Calculated properties

| crystal | symmetry | case | experiment | theory | average volume per atom [Å³ per atom] |
|---|---|---|---|---|---|
| Sc6Ni8Ir8Si7 | #225 | - | - | r2SCAN | 14.1 |
| Cu3ScIr2O6 | #193 | - | - | r2SCAN | 12.1 |
| fluorite-type PtGa2 | #225 | - | volume = 17.21 Å³/atom (diffraction) | PBEsol | 17.3 |
| BaTa2Zn6 | #187 | no spin | - | r2SCAN | 20.0 |
| CoTi2WN5 | Cm | - | - | HSE06 | 10.1 |
| K4(S2)(CO3) | #187 | - | - | r2SCAN | 22.6 |
| CrRu2Rh2 | Cmcm | - | - | r2SCAN | 13.5 |
| SrSn2Sb2As4 | #164 | - | - | PBEsol | 26.1 |
| LaGa3O6 | #14 | - | - | r2SCAN | 11.3 |
| Ba2CoO4 | P21/c | - | volume = 16.64 Å³/atom (293 K, diffraction) | r²SCAN+U | 17.0 |
| Ba3Ni3As4 | #12 | - | - | r2SCAN | 25.4 |
| Tm2GeTe4 | #227 | - | - | r²SCAN+rVV10 | 34.4 |
| NaMgSb | #129 | - | volume = 27.57 Å³/atom (diffraction) | HSEsol | 26.9 |
| Mn3Ir2Al | Fd-3m | - | - | r2SCAN | 15.4 |
| CuScS2 | #156 | - | volume = 18.40 Å³/atom (diffraction) | r2SCAN | 18.1 |
| ScOBr | P213 | - | ScOBr (Pmmn): volume = 20.36 Å³/atom (293 K, diffraction) | r²SCAN+D4 | 16.3 |
| Ga2TaO5 | #164 | - | - | r2SCAN | 11.6 |
| MgCdSi | #62 | - | - | r2SCAN | 19.9 |
| Sr2SnWO6 | #148 | - | - | r²SCAN+rVV10 | 13.8 |
| Na2Cd2OTe2 | #2 | no spin | - | r2SCAN | 26.1 |
| lanthanum orthoferrite perovskite | #62 | - | volume = 12.11 Å³/atom (diffraction) | r2SCAN | 12.1 |
| In2SiO5 | C2/c | - | - | r2SCAN | 12.5 |
| CrGe3 | #191 | no spin | - | r2SCAN | 18.3 |
| U4Co3Ni | #25 | - | - | r2SCAN | 17.0 |